InGaO3 in R-3 by PBEsol -> electron effective mass 0.16 m0
Al4Te2SeS in P3m1, uniaxial strain ∥ [1-100]: +2%, transverse dimensions constant by PBE+D3(BJ) -> electron effective mass 0.43 m0
alpha-trigermanium tetranitride by HSE06@PBE -> calculated energy gap 3.69 eV
SnTi2Ba3O9 in Cmmm, uniaxially strained by +1.2% along [100] by r2SCAN -> longest Ba–neighbour distance in the first coordination sphere 2.897 Å, average transverse strain -0.267 %
PtPdGe in Amm2, sheared by +1.8% between the [010] and [001] axes by PBEsol -> N(E) within ~0.2 eV of E_F 0.239 states/eV per atom, strain energy 0.514 meV/atom, shear stress τ 0.653 GPa
AuGaNI in R3m by vdW-DF -> N(E) within ~0.2 eV of E_F 0.337 states/eV per atom
InSc3N4 in Pm-3m by MACE-MPA-0 (machine-learned potential) -> volume 11.8 Å^3/atom
hexagonal barium dichloride by LAK -> hole effective mass m_h* harmonically averaged over directions 1.204 m0
MoWSe4 in P-6m2 by LDA -> volume 19.4 Å^3/atom
Sc2SiO5 (scandium monosilicate) in Cmc21 by PBEsol -> calculated lowest direct bandgap 3.941 eV
Pb2GeTe3 in P3m1 by MACE-MPA-0 (machine-learned potential) (remark: doubtful) -> lowest zone-center optical phonon frequency (negative if imaginary) -71.54 cm-1
MoTaW12 in P-1 by PBEsol -> calculated energy gap 0.00 eV
Al6NiCu2Ru3 in Cmmm by r2SCAN -> mass density 6.960 g cm⁻³, mean distance to the closest neighbouring atom 2.540 Å, lattice constant a 4.278 Å, lattice constant b 12.84 Å, length of lattice vector c 5.656 Å, average distance from the Cu site to its 14 nearest neighbors 2.749 Å
MnP-type FeAs in Pnma, -0.75% biaxial strain in the (100) plane by PBEsol (remark: doubtful) -> N(E) within ~0.2 eV of E_F 0.318 states/eV per atom
CaIrO3 (calcium iridate) in Cmcm by PBE -> lattice constant a 3.215 Å, lattice constant b 9.869 Å, length of lattice vector c 7.358 Å, mass density 7.973 g cm⁻³, mean distance to the closest neighbouring atom 2.090 Å, smallest first-neighbour distance of oxygen 1.997 Å [observed: a = 3.136, b = 9.882, c = 7.299 Å (205 K, diffraction, on the paper's own axes)]
Ga2In4Se5S, free-standing 2D crystal, both in-plane lattice constants changed by -0.75% by PBE+D3 (remark: doubtful) -> EA 3.88 eV